Pb2GeSi (P3m1) by HSE06 -> DOS near EF (about ±0.2 eV) 0.331 states/eV per atom
rhombohedral Ni₃In₂Se₂ (#166), at p = 16 GPa by r2SCAN -> lattice constant a 5.164 Å, lattice constant c 13.61 Å, density 8.937 g/cm3, ⟨dNN⟩ 2.353 Å, shortest Se–neighbor distance in the first coordination shell 2.235 Å, largest Se–ligand distance in the first coordination shell 2.235 Å [measured: Ni3In2Se2 (R-3m) at ambient pressure: a = 5.43, c = 14.24 Å (295 K, powder XRD)]